Computed values

According to r2SCAN meta-GGA, CaMg4Sn2 (201) (P42/mnm) has a workfunction of 3.7 eV. At the r²SCAN+rVV10 level, Sr2Cu2ZrS5 (C2/m) shows a calculated density of 4.52 g/cm^3, a formation energy ΔEcp relative to the most competing phases of -42 meV per atom and an E_coh of 5.00 eV atom⁻¹. According to r2SCAN meta-GGA, ZrBi (Cmcm) has an average volume per atom of 25 Å3/atom. When ZrBi (Cmcm) is measured, the volume is 24.80 Å³/atom (293 K, diffraction). At the r2SCAN meta-GGA level, chalcopyrite MgSiAs2 (I-42d) shows a κ_lat along the a axis at 300 K from the phonon Boltzmann equation in r2SCAN of 20.94 W/(m·K), a κL along b at 300 K (r2SCAN, phonon BTE) of 20.94 W/(m·K), a phonon thermal conductivity along the c axis at 300 K from r2SCAN Boltzmann transport calculations of 21.36 W/(m·K), a phonon MFP at 50% of cumulative κL at 300 K from the Boltzmann transport equation with r2SCAN of 231.1 nm, a directionally averaged lattice thermal conductivity κl at 300 K for a monoisotopic composition (Peierls–Boltzmann equation, r2SCAN) of 21.32 W/(m·K) and a four-phonon (4ph) share of scattering among the phonons responsible for heat transport at 300 K from the Peierls–Boltzmann equation in r2SCAN of 10.6 %.